Calculated properties

Task: estimate the r2SCAN result for BaCa2Mg (P4mm).
Answer: atomic volume 42.6 Å³ per atom

Task: estimate the r2SCAN result for Ir2TaV (P4/mmm) (3 + 3 superlattice).
Answer: atomic volume 14.8 Å³ per atom

Q: What does PBEsol give for Ba2Cu3MgP2Sb2 (Pm) (2 + 2 superlattice)?
A: The atomic volume is 21.3 Å³ per atom.

Q: What does PBEsol give for K2RuI6 (Fm-3m)?
A: The atomic volume is 36.3 Å³ per atom.

Q: What does PBEsol give for CeO4Sn (P4/mmm) (1 + 1 superlattice)?
A: The atomic volume is 12.2 Å³ per atom.

Task: estimate the revTPSS result for ordered MgPtAl0.5Ga0.5 (P-6m2) (1 + 1 superlattice).
Answer: atomic volume 15.9 Å³ per atom

Q: What does MACE-MPA-0 (machine-learned potential) give for TiAg (Pmma)?
A: The atomic volume is 17.3 Å³ per atom.
Measurements on TiAg (P4/mmm) find a volume of 17.17 Å³/atom (diffraction).

Task: estimate the MACE-MPA-0 (machine-learned potential) result for AlGa2Ir2La2 (Cm).
Answer: atomic volume 20.8 Å³ per atom

Q: What does HSE06 give for AlPd2 (I4/mcm)?
A: The atomic volume is 14.8 Å³ per atom.

Q: What does HSE06 give for AsMg2PSr (Cmmm) (1 + 1 superlattice)?
A: The atomic volume is 23.4 Å³ per atom.

Task: estimate the SevenNet-l3i5 (machine-learned potential) result for NaLiTi2S4 (P21/m) (2 + 2 superlattice).
Answer: atomic volume 17.3 Å³ per atom

Task: estimate the PBEsol result for ordered InSb0.5As0.5 (Cm).
Answer: atomic volume 31.4 Å³ per atom

Q: What does PET-MAD-S 1.6 (machine-learned potential) give for Ru3Ta2Ti2W (P4mm) (2 + 2 superlattice)?
A: The atomic volume is 15.6 Å³ per atom.

Q: What does HSE06 give for AsBSi2 (I-42d)?
A: The atomic volume is 16.1 Å³ per atom.

Q: What does SevenNet-0 (machine-learned potential) give for AuCoCuSn (Pmmm)?
A: The atomic volume is 15.6 Å³ per atom.

Task: estimate the PET-OMat-S (machine-learned potential) result for InLa2Ni4Pb (Pmm2) (1 + 1 superlattice).
Answer: atomic volume 20.0 Å³ per atom